First-principles data

crystal  symmetry  system  method  volume [Å³/atom]  experiment
Ti3Ir2Pt  P4/mmm  -2.4% biaxial strain in the (001) plane  mBEEF  14.3  -
α-zirconium  P63/mmc  -  rev-vdW-DF2  22.9  volume 23.28 Å³/atom (diffraction)